SrLa₂S₂F₄ (space group I4/mmm, no. 139); DFT-r2SCAN; ΔEf -3.74 eV per atom
Mg2Au3Ag4 (space group C2/m), at 20 GPa; DFT-PBEsol; V/N 14.9 A^3/atom
TaNb₅C₆ (space group R3, no. 146), keeping the TaNb₅N₆ lattice; DFT-r2SCAN; average DOS within approximately ±0.4 eV of the Fermi level 0.595 states/eV per atom
Pd₂In₃ (space group P3̄m1, no. 164), +1.2% equibiaxial strain in (0001); DFT-PBEsol; V/N 20.0 A^3/atom
CoNi2Cu2 (space group Imm2); DFT-PBEsol; ΔEf 0.06 eV per atom
Mn₂V₂O₇ (manganese pyrovanadate) (space group C2/c, no. 15); DFT-HSE06; theoretical band gap 1.98 eV [measured: Mn2V2O7 (beta, monoclinic thortveitite-like, C2/m): band gap = 1.75 eV (powder, UV-vis diffuse reflectance)]
ZnMn₂TiO₆ (space group R3, no. 146), -1.5% equibiaxial strain in (0001); DFT-HSE06; reciprocal of the direction-averaged inverse hole effective mass 3.240 m_0; maximum local spin moment 4.297 μB; E(ε) − E(0) 5.901 meV per atom; average in-plane stress (tensile positive) -6.176 GPa
ordered ScSi₁.₅Ge₀.₅ (space group Pm, no. 6); PET-OMat-S (machine-learned potential); V/N 17.3 A^3/atom
LaPtGaO6 (space group P312); MACE-MPA-0 (machine-learned potential); V/N 13.6 A^3/atom
KAgC₂N₂ (space group R3̄m, no. 166); DFT-HSE06; V/N 25.4 A^3/atom [measured: KAgC2N2 (P-31c): volume = 23.02 Å³/atom (diffraction)]
Pd2Si (space group P-62m), +1.5% uniaxial strain along [11-20]; SevenNet-0 (machine-learned potential) (remark: doubtful: it relaxed to a cell whose proportions differ from the given one's by over 8%); V/N 14.6 A^3/atom [measured: unstrained Pd2Si (P-62m): volume = 13.94 Å³/atom (diffraction)]
ordered Sn₀.₂₅Ge₀.₇₅Se₀.₇₅Te₀.₂₅ (space group Amm2, no. 38); mBJ; median of the optical transition energies 1.991 eV